Simulation summary

fcc Ni, without spin polarization by AM05 (remark: doubtful: it includes the strain energy of another functional's geometry) => total energy relative to the FM-initialised calculation 50.36 meV per Ni atom
Pb3S2Se (Immm), +0.75% uniaxial strain along [100] by PBEsol => lowest zone-centre optic mode frequency (negative when imaginary) 31.61 1/cm
FeScSi (Pnma) by PBE => magnetic moment 0.0 μB per atom
MoTi (Cmmm), shear strain of +1.12% between the [100] and [010] directions by EAM (force field) (remark: doubtful: it relaxed to a cell whose proportions differ from the given one's by over 8%; without LO-TO splitting) => highest optical phonon frequency at Γ 294 1/cm
wurtzite AlN by GW (G0W0 from PBE) => calculated E_g 5.7 eV; vs experimental value: band gap = 6.2 eV (wurtzite, 300 K, direct)
TaHfSe4, free-standing 2D crystal by WC => E_vac − E_F 5.0 eV
WSTe, sheet, -1% biaxial strain in its plane by PBE0@PBE => calculated E_g (direct) 2.818 eV
Pt2GeSi (P2_1/m), (001)-plane biaxial strain: +1% by PBEsol => longest Pt bond length in the first coordination shell 3.063 Å, strain component in the direction normal to (001) -1.039 %
AlMg (P-6m2) by SCAN => ΔH_f 0.0 eV per atom
CuPt-ordered In2AsSb (R3m) by LDA => unit cell dimension a 4.399 Å, unit cell dimension c 21.58 Å, mass density 5.873 g cm⁻³, mean nearest-neighbour distance 2.651 Å
AgCaAs (P6_3/mmc) by PBE => average volume per atom 23 Å³ per atom; vs experimental value: AgCaAs (P-62m): volume = 21.32 Å³/atom (diffraction)
AlGa2N3 (P3m1), shear strain of +4.5% between the [1-100] and [0001] directions by GLLB-SC => average electron effective mass 0.21 m0
GaInP2 (P3m1), shear strain of +1.5% between the [11-20] and [1-100] directions by HSE06@PBE => calculated E_g (direct) 1.355 eV; vs experimental value: unstrained Ga0.5In0.5P (alloy, F-43m): band gap = 1.92 eV (298 K, totally disordered alloy, near 1:1 Ga:In)
VTaCdO6 (P-1), P-1 site ordering, fraction of unlike pairs = 67% by r2SCAN => calculated E_g 2.6 eV
anatase HfO2 (I4_1/amd) by MACE-MPA-0+D3(BJ) (machine-learned potential) => average volume per atom 14 Å³ per atom; vs experimental value: HfO2 (P21/c): volume = 11.53 Å³/atom (diffraction)
WSeTe, free-standing 2D crystal by GLLB-SC => calculated E_g (direct) 1.866 eV
Al2Ga3InN6 (Cm), (001)-plane biaxial strain: +2% by B3LYP+D3(BJ) => calculated E_g 3.2 eV
PdNiSi4 (R-3m) by MACE-MPA-0 (machine-learned potential) (remark: doubtful: it relaxed to a cell whose proportions differ from the given one's by over 8%) => stiffness matrix element C44 40.18 GPa, Poisson's ratio (Voigt–Reuss–Hill average) 0.401, polycrystalline P-wave velocity 6.061 km s⁻¹, transverse acoustic velocity v_T in polycrystalline form 2.469 km s⁻¹, elastic Debye temperature θ_D 338.0 K
Al2LaC (P6_222) by MACE-MPA-0 (machine-learned potential) => ΔH_f 0.0 eV per atom
Nb8As3P5 (Cm), +1% biaxial strain in the (001) plane by r2SCAN => longest Nb bond length in the first coordination shell 2.641 Å, strain component in the direction normal to (001) -0.808 %
Al6WZr (C2/m), (001)-plane biaxial strain: +1% by SevenNet-l3i5 (machine-learned potential) => average volume per atom 16 Å³ per atom
MoW3 (P2/m), shear strain of +4.5% between the [001] and [010] directions by PBE (remark: doubtful: the differences between the cells may be largely numerical noise or rounding) => DOS near E_F (about ±0.2 eV) 0.475 states/eV per atom, average Fermi velocity 7.454 10⁵ m/s
orthorhombic SiS2, (001)-plane biaxial strain: +2.4% by PBE+D3(BJ) => low-frequency dielectric constant 5
SiGe7 (P-43m) by GFN1-xTB (tight binding) => average volume per atom 24 Å³ per atom